Calculated properties

Calculations on wurtzite gallium nitride (No. 186) with SevenNet-l3i5 (machine-learned potential) yield a mean atomic volume of 11.7 Å³/atom. As measured, it has a volume of 11.52 Å³/atom (diffraction).
Calculations on Zr$_{3}$HfO$_{8}$ (No. 111) with DFT-PBEsol yield a lowest zone-center optical phonon frequency (negative if imaginary) of 98.52 1/cm.
Calculations on NbNaO$_{2}$S (No. 123) (10 GPa) with B3LYP+D3(BJ) yield a computed band gap of 2.12 eV.
Calculations on Sr$_{3}$Ge$_{2}$As$_{4}$ (No. 14) (under biaxial strain of +1% in the (001) plane) with DFT-PBEsol yield a strain energy of 1.143 meV per atom and a mean in-plane stress σ$_{∥}$ (positive = tensile) of 0.718 GPa.
With PW91, we obtain for FeCoPtNi (Pmmm) (+1.6% biaxial strain in the (001) plane) a magnetic moment of 1.41 Bohr magnetons per atom. Measurements on unstrained Fe0.25Co0.25Ni0.25Pt0.25 (alloy, Fm-3m) find a saturation moment per atom of 1.464 μB (magnetization isotherm at 50 K).
Calculations on Te (tellurium) (No. 221) with revTPSS yield a density of electronic states g(E) within roughly 0.2 eV on either side of the Fermi level of 0.547 states/eV per atom and an average Fermi velocity of 16.24 10⁵ m/s.
Calculations on Li$_{3}$As (lithium arsenide) (No. 194) with vdW-DF2 yield a lowest zone-center optical phonon frequency (negative if imaginary) of 79.69 1/cm.
With CHGNet 0.3.0 (machine-learned potential), we obtain for MnCoP (Pnma) a mean atomic volume of 11.2 Å³/atom. As measured, it has a volume of 11.64 Å³/atom (diffraction).
Calculations on Y2ScGaN4 (R3m) with PET-OMat-S+D3(BJ) (machine-learned potential) yield an elastic stiffness coefficient c$_{44}$ of 78.75 GPa.
With DFT-PBEsol, we obtain for quartz-type boron phosphate a mean atomic volume of 9.7 Å³/atom. In the lab, it shows a volume of 9.48 Å³/atom (diffraction).
With DFT-PBEsol, we obtain for hcp hafnium (1.5 GPa) a mean atomic volume of 21.3 Å³/atom. As measured, Hf (P63/mmc) at ambient pressure has a volume of 22.35 Å³/atom (diffraction).
With HSEsol, we obtain for SrC$_{2}$N$_{2}$S$_{2}$ (No. 15) a computed band gap of 4.85 eV.
Calculations on Hf2Zr3O10 (R-3m) (at 6 GPa) with DFT-PBE yield a relative volume change of -2.329 %.
Calculations on Na4SrCS (P-6m2) with DFT-PBEsol yield a lattice constant a of 4.708 Å, a c-axis length of 8.492 Å, a mass density of 2.278 g/cc and an average nearest-neighbour interatomic distance of 2.705 Å.
With SCAN, we obtain for SnSi$_{9}$C$_{2}$ (No. 8) (remark: doubtful: it includes the strain energy of another functional's geometry) a formation energy per atom of 0.25 eV per atom.
Calculations on GaMnY (No. 129) with DFT (LDA) yield a magnetic moment of 0.82 Bohr magnetons per atom.